Calculated properties

- SiO2: α-quartz with 1 Al, 1 N and 1 H added, and 2 O and 1 Si removed, in charge state +2, structure 86d9e9: our DFT code (PBEsol) energy from the start -0.45 eV
- SrZnF4 in #88: TASK calculated excess of the least direct gap over the band gap in TASK 0.00 eV
- Cu4HgCdS4 in #5: r2SCAN volume 18.9 Å³ per atom
- YPt3S4 in Pm-3n, (310) surface: r2SCAN+rVV10 work function 4.99 eV
- Ti2AlN in #194: r2SCAN+rVV10 formation energy -1.33 eV per atom
- Cs2LiScBr6 in #164: r2SCAN with spin-orbit coupling, ΔSCF scaled to measurement energy of Bi³⁺'s A band in absorption 3.28 eV
- InP (dopant: Cd, dopant density: 1×10¹⁵/cm³, applied strain: +0.33%): VASP (r2SCAN) (remark: the next with an even envelope) splitting to the next level 15.2 meV
- sample of ZnTe grown at 1000 °C (anion share 1) with 10^20.3 Cu and 10^16 Cl dopant atoms per cubic centimeter: our DFT code (r2SCAN) log10 of the holes per cm³ 20.30, acceptor level 0.0873 eV, log10 of the solubility per cm³ 20.68, supersaturation -0.236 eV
- (103) BaNi2Si2 surface in #139, treated as non-magnetic: PBE work function 2.94 eV
- Na5Ba2LaO6 in #8: r2SCAN volume 17.3 Å³ per atom
- (110) ZnInIO6 surface in #102, against: water: r2SCAN+rVV10 semilocal ionisation energy 8.52 eV, semilocal electron affinity 7.24 eV
- ThVN3 in #161: r2SCAN density 9.07 g/cm³, energy above competing phases 5 meV/atom, cohesive energy 6.48 eV/atom
- (10-17) RaPaN2 surface in #166: r2SCAN surface energy 0.57 J/m²
- CsZrRh5As2 in #123: PBE formation energy -0.62 eV per atom
- CuAlTeSe in #24: HSE06+D3 formation energy -0.56 eV per atom
- Si with 10% Ge, doped with 10^18.5 cm⁻³ B, grown at 900 °C: HSE (25% exact exchange in Si, 33% in Ge) defect energies with mass action (remark: in holes, at the solubility limit) log10 of the doping limit per cm³ 18.94
- Be2SiO4 in I-42d: r2SCAN volume 8.1 Å³ per atom [experiment: Be2SiO4 (R-3): volume = 8.75 Å³/atom (298 K, diffraction)]
- Si: silicon with 3 B added and 1 Si removed, in charge state −1, structure 093d38: our DFT code (PBEsol) energy from the start -0.11 eV
- LaFe2Ge2 in #139: r2SCAN volume 18.3 Å³ per atom
- Nb4VSn2Si in I4/mcm: PBEsol (remark: the magnetic order is undecided) net magnetic moment 0.00 μB per atom
- (151) PtAl12 surface in #65: r2SCAN surface energy 1.07 J/m²
- BaPdH in Cmcm: r2SCAN density 6.65 g/cm³, energy above competing phases 123 meV/atom, cohesive energy 3.34 eV/atom, states at Fermi level 0.29 per eV per atom
- layer of GaP 1.3 micrometers thick with 1 × 10¹⁶ dopants per cubic centimeter: PBEsol energy above the binaries 0.0 meV per atom
- +2 charge state of defect configuration 983258 in MgO (4 H added, 1 Mg removed): our DFT code (PBEsol) energy from the start 1.02 eV
- (001) ZrSiS4 surface in #2: r2SCAN+rVV10 ionization potential 6.82 eV
- Ca2Rh2Al in #71: r2SCAN density 5.09 g/cm³, cohesive energy 4.40 eV/atom, states at Fermi level 0.424 per eV per atom
- SrIF in #62: r2SCAN net magnetic moment 0.00 μB per atom
- CsRh2As2 in I4/mmm: r2SCAN+rVV10 calculated band gap 0.00 eV
- CuAlO2, doped with 10^20.7 cm⁻³ Mg and 10^17.4 cm⁻³ Ag, grown at 1100 °C with anion share 1 and copper share 1 and 10^−0.5 bar of hydrogen: our DFT code (r2SCAN) (remark: hydrogen from H2 or its compound with the anion, whichever gives it the lower chemical potential; a lower limit) log10 of the solubility per cm³ 21.50
- PdSnF8 in #12: r2SCAN+rVV10 volume 12.4 Å³ per atom
- AgCdSb2O7 in #115: r2SCAN largest atomic moment 0.43 μB, magnetisation 0.00 T, lead of parallel spins over the best other order -1 meV per magnetic atom
- CaNd2SnC in #123: r2SCAN formation energy -0.57 eV per atom